According to r2SCAN+rVV10, Al1 La1 O6 Sc1 Y1 in #146 (-1.5% strain applied along the [112̄0] axis) (remark: doubtful) has an effective mass of electrons of 3.26 m₀. At the DFT (PBEsol) level, NaTlRuF6 in F-43m (remark: doubtful: the average over energy may be far from the value at the Fermi level itself, and can even change the other way) shows an electronic density of states near the Fermi level (within about 0.2 eV) of 0.841 states/eV per atom. At the HSE06 hybrid DFT level, Ge1 Li8 O8 Sn1 in #38 shows a unit-cell edge length a of 6.193 Å, a unit cell dimension b of 7.952 Å, a length of lattice vector c of 7.314 Å, a density of 3.457 g/cm^3 and a nearest-neighbor distance averaged over all atoms of 1.883 Å. At the HSE06+D3 level, Ag1 C1 N1 in #160 (remark: doubtful: it relaxed to a cell whose proportions differ from the given one's by over 8%) shows an effective mass of electrons of 0.66 m₀. According to optB88-vdW, Cu1 Se1 Tl1 in #129 (remark: doubtful: it relaxed to a cell whose proportions differ from the given one's by over 8%; without LO-TO splitting) has a highest-frequency Γ mode without LO–TO splitting of 148 cm⁻¹. According to HSE06 hybrid DFT, Ca4MgCdP2As2 in Cm (-0.5% biaxial strain in the (001) plane) has a calculated direct band gap of 2.086 eV, a strain energy per atom of 0.479 meV per atom and an average of the two in-plane principal stresses (tension taken as positive) of -0.548 GPa. At the TASK level, HgInBr4 in P-1 shows an effective mass of electrons of 1.63 m₀. According to HSE06 hybrid DFT, Ce1 In1 Pt4 in #216 (+2% biaxial (001) strain at constant perpendicular cell length) has a calculated VBM–CBM gap of 0.00 eV. Measurements on unstrained Ce1 In1 Pt4 (cubic, F-43m) find a band gap of 0 eV (a metal, no gap). According to HSE06 hybrid DFT, In1 N4 P3 in #8 has a calculated VBM–CBM gap of 0.00 eV. At the AM05 level, Fe5Pt4Ni in Pmmm (remark: doubtful: it includes the strain energy of another functional's geometry) shows an E_form of -0.17 eV/atom. At the AM05 level, metacinnabar (HgS) shows a V/N of 26.2 Å³/atom. As measured, it has a volume of 25.05 Å³/atom (diffraction). According to TPSS, Mo1 Nb1 in #44 has an electronic density of states near the Fermi level (within about 0.2 eV) of 0.630 states/eV per atom. At the r2SCAN meta-GGA level, Cl6 Ni1 Ra1 in #166 shows an E_form of -1.39 eV/atom. According to DFT (PBEsol), Ti5CrMn6 in Immm (-1.5% uniaxial strain along [010]) has a V/N of 12.2 Å³/atom. At the r2SCAN+SOC level, Co1 Mo2 Ru1 in #123 shows an electronic density of states near the Fermi level (within about 0.2 eV) of 0.829 states/eV per atom. According to rev-vdW-DF2, ScGe2BiTe5 in P3m1 (-1% biaxial strain in the (0001) plane) has a hole effective mass (harmonic mean over directions) of 0.186 m₀, a strain energy per atom of 1.553 meV per atom and an average of the two in-plane principal stresses (tension taken as positive) of -0.810 GPa.